Formula; Space group; Case; Method; Calculated minimum direct energy gap [eV]; experiment
InP3O9; Cc; -; HSE06@PBE; 6.663; -
rock-salt SrTe; Fm-3m; -1.6% biaxial strain in the (001) plane; GW (G₀W₀@PBE); 3.373; unstrained SrTe (Fm-3m): smallest direct gap = 3.6 eV (optical spectroscopy)
Sc2Se3; Pnma; (100) in-plane biaxial strain of +1%; PBE; 0.272; unstrained Sc2Se3 (Fddd): band gap = 2.13 eV
GaB2N2P; P3m1; -; LDA; 1.386; -
CdS; P63/mmc; -; PBEsol; 0.623; CdS (P63mc): band gap = 2.41 eV
TiSiO4; Cmmm; -; PBEsol+U; 1.294; -
LiNbO2; P63/mmc; +3% biaxial strain in the (0001) plane, other dimensions held; GW (G₀W₀@PBEsol); 2.214; -
thenardite (Na2SO4); Fddd; +3% uniaxial deformation along [100]; LDA; 5.169; -
SnGeO4; P-3m1; -; HSE06; 3.056; -
Hf2N2O; Cm; strained +4.5% in shear between [010] and [100]; PBE; 2.182; -
GeSiN2O; Cm; -; HSE06@PBE; 4.928; -
cubic double perovskite Ba2YNbO6; -; (110) in-plane biaxial strain of +1.5%; GW (G₀W₀@PBE); 4.233; unstrained Ba2YNbO6 (Fm-3m): band gap = 3.8 eV (powder, diffuse reflectance)